DFT results

revPBE gives AlPtMo3Nb3 in R3 a volume of 16.6 Å³ per atom.
PBEsol gives Co9Mo in P-6m2 (ε_biax = +1.6% in the (0001) plane) a volume of 11.2 Å³ per atom.
PBEsol predicts that ordered ZnSe0.5Te0.5 in Pm (Pm atomic arrangement with 44% mixed pairs) has a volume of 25.0 Å³ per atom.
PET-OMat-S (machine-learned potential) predicts that Ti2Te3 in P-31c has a volume of 25.6 Å³ per atom.
PBEsol predicts that CuNa2P in Cmcm (uniaxial strain ∥ [100]: +1.2%) has a volume of 19.4 Å³ per atom. Experimentally, unstrained CuNa2P (Cmcm) has a volume of 20.05 Å³/atom (diffraction).
PBEsol predicts that WTaB2 in R-3m has a volume of 11.3 Å³ per atom.
PBEsol gives MoV4N5 in R-3m (at 8 GPa) a volume of 8.6 Å³ per atom.
MACE-MPA-0 (machine-learned potential) predicts that Fe2LaAsN in Cmcm (ε_biax = +1% in the (100) plane) has a volume of 14.6 Å³ per atom.
PET-OMat-S (machine-learned potential) gives VTa2C3 in Immm (ε_biax = +0.75% in the (100) plane) a volume of 10.7 Å³ per atom.
MACE-MPA-0 (machine-learned potential) predicts that AlAgSSe in Cc has a volume of 23.6 Å³ per atom.
PET-MAD-S 1.6 (machine-learned potential) predicts that WZrSi4 in F222 has a volume of 14.7 Å³ per atom.
PBE predicts that SnGeSb4Te8 in Cm (+2% uniaxial strain along [001]) has a volume of 35.1 Å³ per atom.
PBEsol predicts that ZnInNaO2 in I4mm (at 7.5 GPa) has a volume of 12.9 Å³ per atom.
PBEsol predicts that Hf3GeO8 in P-4m2 has a volume of 10.7 Å³ per atom.
PBE gives InGa3N2As2 in Pm (+1% uniaxial strain along [010]) a volume of 18.6 Å³ per atom.
PBEsol gives Pd2Ir2GeSi3 in Pm a volume of 14.8 Å³ per atom.